We ran HSE06 on Ni7In2Si8O26 in P1 and found that its net magnetic moment μ is 0.14 Bohr magnetons per atom.
We ran r²SCAN on tetralithium silicate (Li4SiO4) in I-42m, #121 and found that its volume is 9.2 Å^3/atom.
We ran PBE on CaCoH5 in Immm and found that its net magnetic moment μ is 0.00 Bohr magnetons per atom.
We ran r²SCAN on yttrium sesquisulfide (Y2S3) in Fddd, #70 and found that its volume is 26.1 Å^3/atom. When Y2S3 (P21/m) is measured, the volume is 23.57 Å³/atom (293 K, diffraction).
When AuP2O6 in Pbam, #55 is calculated with r²SCAN, the net magnetic moment μ is 0.00 Bohr magnetons per atom.
We ran r²SCAN on ScB2C in Pbam, #55 and found that its computed band-gap energy is 0.00 eV.
When titanium(IV) oxide (TiO2) in Fd-3m, #227 is calculated with r²SCAN, the computed band-gap energy is 3.79 eV. Measurements on TiO2 (phase not stated) find a band gap of 3.0 eV (bulk).
We ran r2SCAN+rVV10 on Rb2MnBr4 in I4/mmm, #139 and found that its largest local moment is 4.43 Bohr magnetons, its spontaneous magnetization is 0.00 T and its energy by which FM order is favored over the best competing order is -52 meV per magnetic atom.